| Crystal | Space group | Case | Theory | Remark | Result | expt. |
|---|---|---|---|---|---|---|
| Ti2MoPt | P4/mmm, #123 | - | PBEsol | - | density of states within about 0.2 eV of the Fermi level 0.694 states/eV per atom; mean Fermi velocity 3.323 10⁵ m/s | - |
| AuAgNi2In | R3m, #160 | - | OFR2 | - | density of states within about 0.2 eV of the Fermi level 0.889 states/eV per atom | - |
| TiRhPtCu | Pmmm | at 6 GPa | HSE06 | - | density of states within about 0.2 eV of the Fermi level 0.142 states/eV per atom | - |
| molybdenum mononitride | P63/mmc, #194 | uniaxial strain ∥ [1-100]: +0.8% | PBEsol | - | density of states within about 0.2 eV of the Fermi level 0.382 states/eV per atom; energy relative to the unstrained cell 1.055 meV/atom; uniaxial stress, positive in tension 4.277 GPa | - |
| RhCoNi2Pt2 | P1, #1 | lattice fixed to that of RhCoNi2Ag2 | HISS | - | density of states within about 0.2 eV of the Fermi level 0.326 states/eV per atom; spin polarisation near the Fermi level -31.85 %; largest spin moment on one atom 2.430 μB | - |
| HfVNi4Si4 | Cmmm | - | PBEsol+SOC | - | density of states within about 0.2 eV of the Fermi level 0.682 states/eV per atom | - |
| CrV2WN4 | P-6m2, #187 | uniaxial strain ∥ [0001]: -1.5% | PBEsol | - | density of states within about 0.2 eV of the Fermi level 0.522 states/eV per atom; energy relative to the unstrained cell 5.207 meV/atom; uniaxial stress, positive in tension -12.45 GPa | - |
| ZrTa3Al2 | Fmm2 | on the lattice of ZrTa3Ga2 | r2SCAN | - | density of states within about 0.2 eV of the Fermi level 0.446 states/eV per atom | - |
| W2Co3PtNi2 | Pmm2, #25 | uniaxial strain ∥ [001]: +1.5% | N12 | - | density of states within about 0.2 eV of the Fermi level 0.797 states/eV per atom; energy relative to the unstrained cell 1.650 meV/atom; uniaxial stress, positive in tension 3.091 GPa | - |
| Ba2RuPdZn | Imm2, #44 | lattice fixed to that of Ca2RuPdZn | PBEsol | - | density of states within about 0.2 eV of the Fermi level 0.332 states/eV per atom | - |
| B19 VPt | - | uniaxial strain ∥ [100]: +1.2% | PBEsol | doubtful: the average over energy may be far from the value at the Fermi level itself, and can even change the other way | density of states within about 0.2 eV of the Fermi level 0.987 states/eV per atom | - |
| chrome carbide | P4/mbm, #127 | +0.5% (110) biaxial strain | rSCAN | - | density of states within about 0.2 eV of the Fermi level 0.881 states/eV per atom | - |
| RhPtAl2 | Fm-3m | on the lattice of RhNiAl2 | SCAN+rVV10 | - | density of states within about 0.2 eV of the Fermi level 0.599 states/eV per atom; mean Fermi velocity 4.894 10⁵ m/s | - |
| FePt3 | I4/mmm, #139 | +1.5% biaxial (001) strain at constant perpendicular cell length | r²SCAN+rVV10 | - | density of states within about 0.2 eV of the Fermi level 0.826 states/eV per atom; mean Fermi velocity 3.251 10⁵ m/s; spin polarisation near the Fermi level -20.32 %; largest spin moment on one atom 3.509 μB; orbital moment of the most magnetic element 0.091 μB; energy relative to the unstrained cell 10.68 meV/atom | FePt3 (Pm-3m): ordered moment 3.3 μB (for Fe, in the phase with alternating ferromagnetic (110) sheets, on a bulk sample) |
| ZrTaS2Te2 | P3m1 | -3.6% uniaxial strain along [1-100] | SOGGA | - | density of states within about 0.2 eV of the Fermi level 0.579 states/eV per atom | - |
| Mn5CoPd3Pt | P4mm, #99 | - | r2SCAN | - | density of states within about 0.2 eV of the Fermi level 0.250 states/eV per atom; spin polarisation near the Fermi level 0.23 %; largest spin moment on one atom 4.221 μB | - |